crystal & method & elastic tensor component C33 [GPa] & elastic tensor component C44 [GPa] & Poisson's ratio (Hill) & aggregate compressional wave velocity VP [km/s] & transverse elastic wave velocity in the polycrystal [km/s] & Debye temperature from elastic constants [K] & measured \\
\hline
hcp Ag & DFT-LDA & 222.6 & 31.26 & 0.367 & 4.064 & 1.865 & 246.9 & Ag (856-layer polytype, Fm-3m): Debye temperature = 215 K (calorimetric, from temperature where cv = 2.856R); Ag (Fm-3m): longitudinal speed of sound = 3650 m/s (298 K), transverse speed of sound = 1.61 km/s (polycrystal, 295 K); Ag (fcc, Fm-3m): Poisson's ratio = 0.37 \\